Computed values

Crystal & Space group & Case & Method & Remark & Result & expt. \\
\hline
tetragonal Ta$_3$Si$_2$ & P4/mbm, tetragonal & neutral oxygen interstitial defect, 30-atom cell, Si-rich & SevenNet-l3i5 (machine-learned potential) & - & formation energy -1.62 eV & - \\
CaPb2Br6 & C2/m & sheet, 2 layers & r2SCAN+rVV10 & - & CBM effective mass 0.54 m_e & - \\
SnN2 & Pa-3 & - & DFT-r2SCAN & - & unit-cell parameter a 5.091 Å; D$_{calc}$ 7.384 g/cm3; mean nearest-neighbour (NN) spacing 1.725 Å; mean nearest-neighbour distance of N 1.486 Å & a = 5.068 Å \\
monoclinic Zr$_4$Se$_2$TeS$_5$ & Cm, monoclinic & - & LAK & doubtful: it includes the strain energy of another functional's geometry & formation enthalpy -1.61 eV per atom & - \\
trigonal Ca$_2$RaAs$_2$ (10-11) surface & P-3m1, trigonal & 11.2 Å film & MVS & - & electron affinity (EA) 1.38 eV & - \\
monoclinic Cu$_7$Pt$_3$ (010) surface & C2/m, monoclinic & 5.6 Å film & PET-OMat-S (machine-learned potential) & - & E$_{surf}$ 1.74 J m-2 & - \\
Sr3CaAu2O4Cl2 & Pm & - & SevenNet-l3i5 (machine-learned potential) & - & average volume per atom 21.9 A^3/atom & - \\
rhombohedral ZnCd$_3$S$_3$Te & R3m, rhombohedral & - & DFT-PBEsol & - & CBM effective mass 0.10 m_e & - \\
monoclinic GeSe & Cm, monoclinic & neutral selenium vacancy defect (4-fold site), 30-atom cell, Ge-rich & DFT-r2SCAN & - & formation energy 1.65 eV & - \\
tetragonal AlIn$_2$Sc$_3$ & P4/mmm, tetragonal & substitutional cadmium on the indium site, 1 in 8 & SevenNet-l3i5 (machine-learned potential) & - & substitutional energy 0.32 eV & - \\
hexagonal SnV$_4$C$_2$Se & P-6m2, hexagonal & substitutional silicon on the carbon site, 1 in 8 & PET-MAD-S 1.6 (machine-learned potential) & - & substitutional energy 2.02 eV & - \\
Li2TaBiO6 & R3 & - & DFT-HSE06 & - & theoretical widest gap in the density of states around E$_F$ 3.076 eV; theoretical electronic gap between occupied and empty levels 3.076 eV & - \\
Ti3GaC & C2/m & (110) surface, 5.9 Å film & DFT-HSE06 & doubtful: it includes the strain energy of another functional's geometry & E$_{surf}$ 2.57 J m-2 & - \\
monoclinic Cu$_2$CsCl$_2$I & P2$_1$/m, monoclinic & - & HSE12s & - & theoretical smallest direct gap 3.795 eV & - \\
monoclinic TaO$_2$ & P2$_1$/c, monoclinic & - & DFT-HSE06 & - & theoretical band gap 1.01 eV & TaO2 (P42/mnm): band gap = 0.3 eV (film, spectroscopic ellipsometry) \\
rhombohedral LaFAt$_2$ & R3m, rhombohedral & sheet, 4 layers & rVV10 & - & energy of cleavage 0.32 J m-2 & - \\
cubic NiIr$_7$ & Fm-3m, cubic & substitutional platinum on the nickel site, 1 in 4 & DFT-r2SCAN & - & average DOS within approximately ±0.4 eV of the Fermi level 0.945 states/eV per atom; near-E$_F$ spin polarization -2.26 % & - \\
tetragonal NbTi$_4$Ge$_3$ (101) surface & I4/mcm, tetragonal & 11.3 Å film & DFT-HSE06 & doubtful: it includes the strain energy of another functional's geometry & E$_{surf}$ 1.91 J m-2 & - \\
orthorhombic Ga$_2$Pd$_5$Mg & Fmmm, orthorhombic & - & DFT-PBEsol & - & theoretical band gap 0.00 eV & - \\
orthorhombic Sn$_2$KI$_5$ & Fmmm, orthorhombic & substitutional lead on the tin site, 1 in 8 & M06-SX & doubtful: the cells may differ in a second way, such as a distortion that only some of them made, so their differences needn't come from the stated change & theoretical widest gap in the density of states around E$_F$ 2.686 eV; theoretical electronic gap between occupied and empty levels 2.686 eV & - \\
tetragonal ordered LaSe$_{0.8}$S$_{0.2}$ (110) surface & I4/mmm, tetragonal & 12.0 Å film & mBEEF & - & WF 2.39 eV & - \\
orthorhombic Ta$_2$CN & Cmc2$_1$, orthorhombic & neutral tantalum vacancy defect, 32-atom cell, from the pure elements & PET-OMat-S (machine-learned potential) & - & formation energy 4.77 eV & - \\
orthorhombic SnLa$_2$O$_5$ & Pbam, orthorhombic & - & HISS & - & theoretical smallest direct gap 4.677 eV & - \\
hexagonal PbAgLa (11-20) surface & P6$_3$mc, hexagonal & 9.7 Å film & SOGGA & - & average DOS within approximately ±0.2 eV of the Fermi level 0.336 states/eV per atom & - \\
cubic InRhZrMg (110) surface & F-43m, cubic & 7.0 Å film & vdW-DF-C09 & - & WF 3.53 eV & - \\
Cs3Y3Zn3BiSe8 & Cm & middle pair & DFT-HSE06 & doubtful: it includes the strain energy of another functional's geometry & defect pairing energy (negative when pairing is favourable) -0.446 eV & - \\
Nb8Au & I4/mmm & (101) surface, 9.5 Å film & r2SCAN+SOC & - & theoretical band gap 0.00 eV & - \\
monoclinic RhTeCl & C2/m, monoclinic & sheet, 2 layers & r2SCAN+D3(BJ) & - & E$_{vac}$ − E$_{VBM}$ 5.56 eV & - \\
monoclinic TlKO (010) surface & C2/m, monoclinic & 7.2 Å film & HSEsol & - & theoretical band gap 2.06 eV & - \\
NbWRuCo5 & Pmm2 & neutral W vacancy, 32-atom cell, from the pure elements & SOGGA11 & doubtful: it includes the strain energy of another functional's geometry & formation energy 2.43 eV & - \\
SrInP & - & (100) film, about 7 Å thick (on the ordered crystal's own axes), with Ca for the outermost Sr & BEEF-vdW & doubtful & average DOS within approximately ±0.2 eV of the Fermi level 0.345 states/eV per atom & - \\
MnZnFe4O8 & F-43m & neutral F interstitial, 28-atom cell & HISS & - & total spin moment per cell 17 Bohr magnetons; largest single-site spin moment (m$_{max}$) 4.124 Bohr magnetons & - \\